Computed values

r²SCAN gives RbLiGeF6 (P312) (using the CsLiGeF6 cell parameters) (remark: without LO-TO splitting) a highest Γ-point phonon frequency of 603 cm-1.
Stillinger-Weber (force field) gives Hg4Se3Te (R3m) a bulk modulus of 48 GPa.
HSE06 predicts that Cd2Pb2SSe3 (P3m1) has a cell volume per atom of 32.6 Å3/atom.
PBEsol gives Sc3GaN (Pm-3m) a ΔHf of -1.26 eV/atom.
PET-OMAD-S (machine-learned potential) gives TiTe2 (Fd-3m) a ΔHf of -0.68 eV/atom. Experiment gives TiTe2 (P-3m1) a formation enthalpy of -50.9 kcal/mol.
vdW-DF3-opt1 gives LiPF6 (Fm-3m) a cell volume per atom of 11.9 Å3/atom.
HISS predicts that La2AuGe (Amm2) (remark: without LO-TO splitting) has a highest Γ-point phonon frequency of 148 cm-1.
MACE-MPA-0 (machine-learned potential) predicts that WInAl2 (I4/mmm) has a cell volume per atom of 16.1 Å3/atom.
LDA gives Ti5Pd (P4/mmm) a density of electronic states g(E) within roughly 0.2 eV on either side of the Fermi level of 1.259 states/eV per atom.
HSE06 predicts that HfCuSn (P63mc) (+2% uniaxial strain along [1-100], other dimensions held) has a density of electronic states g(E) within roughly 0.2 eV on either side of the Fermi level of 0.228 states/eV per atom, an energy difference ΔE with respect to the unstrained lattice of 4.591 meV per atom and a uniaxial stress (+ tensile, − compressive) of 3.905 GPa.
r²SCAN+SOC gives Sc2Ru3Al (Cmmm) a ΔHf of -0.61 eV/atom.
HSE06 gives VMoSe3Te (P3m1) a net spin moment of 0.17 Bohr magnetons per atom.
PET-MAD-S 1.6 (machine-learned potential) gives Al2SiS (I-42d) a bulk modulus of 71 GPa.
HSE06 gives Fr4ZnAs2 (R-3m) (remark: without LO-TO splitting) a highest Γ-point phonon frequency of 312 cm-1.
HSE06+D3(BJ) gives laitakarite (Bi4Se3) (R-3m) (-4.5% uniaxial strain along [1-100]) a cell volume per atom of 28.4 Å3/atom. As measured, unstrained Bi4Se3 (R-3m) has a volume of 30.08 Å³/atom (diffraction).
HSE06 gives Mg4AlSn (P4/mmm) a cell volume per atom of 25.1 Å3/atom.
HSE12 predicts that Hf3Ga5 (Pmmm) (remark: without LO-TO splitting) has a highest Γ-point phonon frequency of 220 cm-1.
PET-OMAD-S (machine-learned potential) predicts that La2ScGe2 (Immm) has a cell volume per atom of 25.6 Å3/atom.
r²SCAN predicts that B20 RuGe (P213) (-1% uniaxial strain along [001]) (remark: without LO-TO splitting) has a highest Γ-point phonon frequency of 300 cm-1.
PET-MAD-S 1.6 (machine-learned potential) gives GaVO4 (Cmcm) a softest optical mode frequency at q = 0 (negative if unstable) of 152.2 cm-1, an isotropic average of the lattice thermal conductivity tensor at 300 K of 13.30 W/mK and an average κL at 300 K (isotopically pure) of 13.38 W/mK.
PBEsol predicts that Li7TaO6 (R3) ((11-20)-plane biaxial strain: -2.25%) has a cell volume per atom of 8.9 Å3/atom.
PBEsol predicts that W4C3 (R3m) has a density of electronic states g(E) within roughly 0.2 eV on either side of the Fermi level of 0.470 states/eV per atom, a G_VRH of 122.2 GPa, a modulus of elasticity (Hill average) of 330.2 GPa, a C11 of 536.9 GPa, a C12 of 247.8 GPa and a C13 of 306.6 GPa.
HSE06 predicts that Tl2Se5 (I4/m) has a computed smallest valence-to-conduction band gap at the same k-point of 1.605 eV.
PBEsol gives ZnCd3Se4 (Amm2) a computed electronic band gap of 0.72 eV.
r²SCAN predicts that Al4As3Sb (P-4m2) (remark: doubtful) has an average electron effective mass of 0.25 m₀.
PBEsol predicts that Ca2AuP (R3m) (remark: doubtful: the gap is so narrow that the bands may be inverted) has a harmonic mean of the directional hole effective masses of 0.575 m₀.
PBEsol gives CuPd2Sn (P4/mmm) a density of electronic states g(E) within roughly 0.4 eV on either side of the Fermi level of 0.393 states/eV per atom, a G_VRH of 56.38 GPa, a modulus of elasticity (Hill average) of 152.0 GPa, a largest normal-mode wavenumber at the simulation cell's Brillouin-zone center of 228.5 cm-1, a νH of 0.348 and a longitudinal sound velocity vl (polycrystalline) of 4.718 km s⁻¹.
PET-OMat-S (machine-learned potential) gives V4AuC2P (P-6m2) a ΔHf of -0.57 eV/atom.
PBEsol predicts that BaSrCa3Te5 (Cm) has a cell volume per atom of 34.2 Å3/atom.
SevenNet-l3i5 (machine-learned potential) gives MgCd5Te6 (C222) (+3% shear, axes [010] and [001]) (remark: without LO-TO splitting) a highest Γ-point phonon frequency of 231 cm-1.
r²SCAN0 predicts that PbSnS2 (R-3m) ((0001)-plane biaxial strain: +1.5%) (remark: doubtful) has a computed electronic band gap of 0.70 eV. Experiment gives unstrained PbSnS2 (Pnma) an optical gap of 1.05 eV.
r²SCAN predicts that GeSi5N8 (F-43m) (-0.8% uniaxial strain along [111]) has a softest optical mode frequency at q = 0 (negative if unstable) of 295.4 cm-1, an isotropic average of the lattice thermal conductivity tensor at 300 K of 86.76 W/mK, a phonon thermal conductivity κph in the plane normal to c at 300 K of 86.05 W/mK, a lattice thermal conductivity in the c direction at 300 K of 88.20 W/mK and an average κL at 300 K (isotopically pure) of 92.67 W/mK.